Calculated properties

Pt3S3Se2Te in P3m1 by r2SCAN+D3(BJ) => atomic volume 20.0 Å^3/atom
SSn3 in Pmm2 by vdW-DF-cx => atomic volume 26.9 Å^3/atom
Mg3MoN3 in Cmcm, +1.6% biaxial strain in the (001) plane by r2SCAN => atomic volume 11.7 Å^3/atom
Al3Fe3Si in R-3m by HSE06 => atomic volume 12.2 Å^3/atom
AsPS4Y8 in Amm2 by PBEsol => atomic volume 22.4 Å^3/atom
Au2ZnGeSe4 in Pmn21 by r2SCAN => atomic volume 25.1 Å^3/atom
CFN in Imm2 by r2SCAN+D4 => atomic volume 16.0 Å^3/atom
CoRu9 in P-6m2 by r2SCAN => atomic volume 13.3 Å^3/atom
ordered CuGa0.2Al0.8 in P4/mmm by PBEsol => atomic volume 13.1 Å^3/atom
As3KZn4 in P4/mmm by LDA => atomic volume 20.4 Å^3/atom
AlB2InP4 in P3m1, -3% biaxial strain in the (0001) plane by PBEsol => atomic volume 15.9 Å^3/atom
HgSeTeZn in P-4m2 by Stillinger-Weber (force field) => atomic volume 28.0 Å^3/atom
Cu5Sn in Cmmm, at 4 GPa by r2SCAN => atomic volume 12.8 Å^3/atom
Bi2O6Pb in P-31m by PBEsol => atomic volume 15.9 Å^3/atom
hexagonal Gd2O3 in P-3m1, +1% biaxial strain in the (10-10) plane by MACE-MPA-0 (machine-learned potential) => atomic volume 14.5 Å^3/atom [experiment: unstrained Gd2O3 (Ia-3): volume = 15.80 Å³/atom (293 K, diffraction)]
PtS2SnTe2 in Imm2, -2% uniaxial strain along [010] by PBEsol => atomic volume 25.4 Å^3/atom
YSc2AlN4 in C2/m by PBEsol => atomic volume 11.4 Å^3/atom
ordered Sn1.25Si0.75Pb in P3m1, at 0.5 GPa by PET-OMat-S (machine-learned potential) => atomic volume 33.9 Å^3/atom
Ag2AlH6Na in Fm-3m by PET-MAD-S 1.6 (machine-learned potential) => atomic volume 10.6 Å^3/atom
Hg2Pb2S3Te in R3m by SevenNet-l3i5 (machine-learned potential) => atomic volume 33.4 Å^3/atom
Co2La6Pd in P-31m by SevenNet-0 (machine-learned potential) (remark: doubtful: it relaxed to a cell whose proportions differ from the given one's by over 8%) => atomic volume 31.7 Å^3/atom
OSSb in I4/mmm, at 4 GPa by LDA => atomic volume 16.2 Å^3/atom
Fe9Se10 in P-1 by r2SCAN => atomic volume 21.8 Å^3/atom
Zr5Si4 in R-3m by PET-OMAD-S (machine-learned potential) => atomic volume 19.7 Å^3/atom